Simulation summary

α-Li3N (biaxially strained by -1% in the (0001) plane) was studied in DFT-r2SCAN, where its cell volume per atom equals 11 A^3/atom. Experimentally, unstrained Li3N (P6/mmm) has a volume of 11.36 Å³/atom (diffraction).
Within PW91, orthorhombic Cu3TaAs2I2 (Cmm2) (biaxially strained by -1.5% in the (010) plane) (remark: doubtful) is found to have an electron effective mass m* of 1.02 m_e.